DFT results

DFT-LDA gives a sheet of ordered Sn$_{0.5}$Ge$_{0.5}$S$_2$ [I4$_1$/a, No. 88] (1-layer) an E$_{vac}$ − E$_{VBM}$ of 5.83 eV.

r2SCAN meta-GGA predicts that the (11-20) surface plane of Cs$_4$PBr [R-3m, No. 166] (thickness t = 15.6 Å) has an E$_{vac}$ − E$_{VBM}$ of 1.78 eV.

GGA-PBE gives a sheet of tetradymite-type Bi$_2$Se$_2$Te (layer count 3) an E$_{vac}$ − E$_{VBM}$ of 5.46 eV.

DFT-LDA gives the (100) surface plane of low cristobalite (SiO$_2$) (thickness t = 5.1 Å) an E$_{vac}$ − E$_{VBM}$ of 8.86 eV. In the lab, SiO2 (amorphous) shows an ionisation energy of 9.4 eV.

DFT-LDA predicts that a sheet of WS2 [P63/mmc] (1 layer) has an E$_{vac}$ − E$_{VBM}$ of 5.90 eV. In experiments on WS2 (R3m), the ionisation energy is 5.74 eV (film, 1 layer).

PBE+D3 gives a sheet of AlB$_3$N$_4$ an E$_{vac}$ − E$_{VBM}$ of 5.64 eV.

PBE+D3(BJ) predicts that a sheet of 2H-WSSe (layer count 2) (remark: doubtful) has an E$_{vac}$ − E$_{VBM}$ of 5.68 eV.

HSEsol gives the (11-20) surface plane of AlGaNP [P3m1, No. 156] (thickness t = 7.0 Å) an E$_{vac}$ − E$_{VBM}$ of 5.70 eV.